formula  symmetry  case  lab value  theory  atomic volume [Å3/atom]
TiNbCN  P4/mmm, #123  -  -  DFT (PBEsol)  10.2
BaIn2Te4  I422, #97  -  -  DFT (LDA)  34.7
MgTl2Se4  R-3m, #166  -  -  r²SCAN+D3(BJ)  28.1
Cu2Au2SnPbO4  C2, #5  -  -  DFT (PBEsol)  15.4
BaAgZn2Ga  Imm2, #44  at p = 4 GPa  -  DFT (LDA)  19.8
BaLaS2F  P4/nmm, #129  -  -  DFT (PBEsol)  25.1
Ga5P3Sb2  R3m, #160  -  -  DFT (LDA)  22.8
Cu2HfP2  P-3m1, #164  -  -  WC  15.0
Ta2CO  P4/mmm, #123  -  -  DFT (r2SCAN)  11.1
TaNbSi2C4  P3m1, #156  -  -  DFT (r2SCAN)  12.3
Sn3Se3S2Te  P1  -  -  r²SCAN+rVV10  26.5
SrMgOTe  P6_3mc, #186  -  -  HISS  24.6
La2Cu2In  Immm  -  La2Cu2In (P4/mbm): volume 24.39 Å³/atom (diffraction)  DFT (PBEsol)  22.8
Zr3InB  Pm-3m, #221  -  -  r²SCAN+SOC  20.2
In7N3Sb4  R3, #146  at p = 4 GPa  -  HISS+SOC  22.8
MgSc2B6  P6/mmm  -  -  MS-B86bl  10.1
Cu2HgGeS2Te2  Fmm2, #42  ε_biax = -0.8% in the (010) plane  -  DFT (PBEsol)  23.3
RhCu  Pm-3m, #221  -  -  optB88-vdW  13.3
LaIn2BiTe4  P2/m, #10  ε_biax = +2.4% in the (001) plane  -  DFT (r2SCAN)  36.6
SrZrO2Se  P4mm, #99  -  -  DFT (r2SCAN)  19.6
ZnSiO3  P-1, #2  -  ZnSiO3 (C2/c): volume 11.05 Å³/atom (diffraction)  BEEF-vdW  13.0
BeSe  P4_2/mnm, #136  +2% uniaxial deformation along [001]  -  PBEsol0  17.7
CuPN2  I-42d, #122  -  -  PET-OMat-S (machine-learned potential)  9.8
Mg3BN3  P4/mmm, #123  ε_biax = +2% in the (001) plane  unstrained Mg3BN3 (P63/mmc): volume 12.46 Å³/atom (diffraction)  DFT (r2SCAN)  11.0